Computed values

With SevenNet-l3i5 (machine-learned potential), we obtain for yttrium platinum antimonide [F-43m, no. 216] a bulk modulus B of 100 GPa.
Calculations on In<sub>5</sub>GaSe<sub>6</sub> [Cm, no. 8] with r2SCAN+D3(BJ) yield a ΔE<sub>f</sub> of -0.7 eV/atom.
Calculations on a P-for-Ge substitution (P<sub>Ge</sub>) (next to 3 Ge and 1 Sn) in SnGe<sub>3</sub> [P6<sub>3</sub>mc, no. 186] (1 in 24) with r²SCAN yield a cell length a of 4.181 Å, a lattice parameter c of 13.65 Å, an average distance from the dopant site to its 4 nearest neighbors of 2.547 Å and a change in average atomic volume of -0.114 %.
With r²SCAN, we obtain for Ta<sub>2</sub>NbCr<sub>3</sub>N<sub>6</sub> [P31m, no. 157] a ΔE<sub>f</sub> of -0.7 eV/atom.
Calculations on actinium oxybromide [P4/nmm, no. 129] with GGA-PBEsol yield an average electronic part of the relative permittivity of 4.564, a direction-averaged n(0) of 2.136 and an optical anisotropy Δn (n<sub>e</sub> − n<sub>o</sub>) of -0.029.
With r2SCAN+rVV10, we obtain for the (11-20) surface of MgZnO2 [P3m1] (4.9 Å film) an IP of 5.9 eV.
With DFT-LDA, we obtain for a B-for-Si substitution (B<sub>Si</sub>) in Ge<sub>2</sub>SiN<sub>4</sub> [I-42d, no. 122] (1 in 4) a cell spin magnetic moment of 1 Bohr magnetons and a largest single-site spin moment (m<sub>max</sub>) of 0.129 Bohr magnetons.
With PBE0@PBE, we obtain for the (110) surface of zinc-blende InP [F-43m] (12.4 Å film) a calculated minimum direct band gap of 2.493 eV. As measured, bulk InP (zincblende, F-43m) has a band gap of 1.42 eV.
Calculations on MgCd<sub>2</sub>Zn<sub>2</sub>Te<sub>5</sub> [R3m, no. 160] with PET-OMat-S+D3(BJ) (machine-learned potential) yield a G<sub>VRH</sub> of 14.40 GPa, a modulus of elasticity (Hill average) of 38.77 GPa, an elastic constant C<sub>11</sub> of 64.16 GPa, an elastic constant C<sub>12</sub> of 31.59 GPa, an elastic constant C<sub>13</sub> of 28.54 GPa and an elastic constant C<sub>33</sub> of 74.31 GPa.
Calculations on a P-for-Se substitution (P<sub>Se</sub>) (next to 3 Bi) in Bi<sub>3</sub>Sb<sub>3</sub>Se<sub>4</sub>Te<sub>5</sub> [P1, no. 1] (1 in 8) with r2SCAN+D3(BJ) yield a cell length a of 4.173 Å, a cell parameter along the b axis of 10.46 Å, a lattice parameter c of 11.19 Å, an average distance from the dopant site to its 3 nearest neighbors of 2.707 Å and a change in average atomic volume of -1.741 %.
Calculations on CaAgAs [P6<sub>3</sub>/mmc, no. 194] with PBE+D3(BJ) yield a calculated band-gap energy of 0.0 eV.
Calculations on the (0001) surface of ω-Zr [P6/mmm] (8.4 Å film) with r²SCAN (remark: doubtful: it includes the strain energy of another functional's geometry) yield a surface energy σ of 2.2 J/m2. In experiments on Zr (α (hcp), P63/mmc), the mean surface energy is 1.9 J/m².
With HSE06@PBE, we obtain for the (110) surface of GeSiO<sub>4</sub> [C222<sub>1</sub>, no. 20] (10.2 Å film) a conduction band minimum below the vacuum level of 4.1 eV.
Calculations on a 2D sheet of gallium selenide [P-6m2, no. 187] (1 layer) with HSE06@PBE yield an IP of 6.3 eV. As measured, GaSe (P-6m2) has an ionisation energy of 5.4 eV (ultraviolet photoemission in ultrahigh vacuum).
Calculations on zinc-blende SiSn with HSEsol yield a calculated max. energy gap near E<sub>F</sub> of 1.046 eV and a calculated occupied-unoccupied gap of 1.046 eV.
With r²SCAN, we obtain for a 2D sheet of ZrTi<sub>2</sub>SnTe<sub>8</sub> [P2/m, no. 10] (1 layer) an E<sub>vac</sub> − E<sub>F</sub> of 5.0 eV.